{"formula": "Nb5CN4", "sg": "P-6m2", "case": "at 3 GPa", "xc": "PBEsol", "volume strain ε_V [%]": -0.904}
{"formula": "orthorhombic LiAlHf2O6", "sg": "Pmm2", "xc": "HSE06", "calculated smallest direct gap [eV]": 4.232}
{"formula": "hexagonal WMoS2Se2", "sg": "P-6m2", "case": "(0001) plane strained biaxially by -3.6%", "xc": "rev-vdW-DF2", "strain perpendicular to the (0001) plane [%]": 1.645}
{"formula": "monoclinic InB2AsBi2", "sg": "Cm", "xc": "PET-OMAD-S (machine-learned potential)", "Voigt–Reuss–Hill shear modulus [GPa]": 32.22, "aggregate Young's modulus Y (VRH) [GPa]": 83.53, "Hill-averaged Poisson ratio": 0.296, "longitudinal wave velocity of the polycrystalline aggregate [km/s]": 3.749, "transverse sound velocity v_t of the polycrystalline aggregate [km/s]": 2.017, "Debye temperature from elastic wave velocities [K]": 239.3}
{"formula": "HfTi3O8", "sg": "Cm", "xc": "PBE", "hole eff. mass (directional harmonic avg.) [m_0]": 1.387}
{"formula": "tetragonal SnGeSe2", "sg": "P4/mmm", "xc": "r2SCAN", "atomic volume [Å^3/atom]": 24.8}
{"formula": "Zn3In2S6", "sg": "P3m1", "case": "+2.25% uniaxial strain along [1-100]", "xc": "r2SCAN+D3(BJ)", "calculated smallest direct gap [eV]": 0.350, "experiment": "unstrained Zn3In2S6 (P3m1): band gap = 2.8 eV (optical absorption)"}
{"formula": "MgZn5S5Te", "sg": "P3m1", "xc": "PW91", "remark": "doubtful: it includes the strain energy of another functional's geometry", "formation energy per atom [eV atom⁻¹]": -0.79}
{"formula": "In6TeS5", "case": "sheet, +1.5% uniaxial strain along a shortest lattice vector, other dimensions held", "xc": "PBEsol", "strain energy per atom [meV/atom]": 0.917, "uniaxial stress (tension positive) [N/m]": 0.864}
{"formula": "B2 CoGa", "case": "uniaxial [110] strain of -2.4%", "xc": "AM05", "atomic volume [Å^3/atom]": 11.4, "experiment": "unstrained CoGa (Pm-3m): volume = 11.98 Å³/atom (diffraction)"}
{"formula": "hexagonal AgCo", "sg": "P-6m2", "xc": "PBE", "net spin moment [μ_B/atom]": 0.85}
{"formula": "cubic ZrS2 (zirconium disulphide)", "sg": "Fm-3m", "xc": "PBEsol", "remark": "doubtful", "density of electronic states g(E) within roughly 0.2 eV on either side of the Fermi level [states/eV per atom]": 0.202}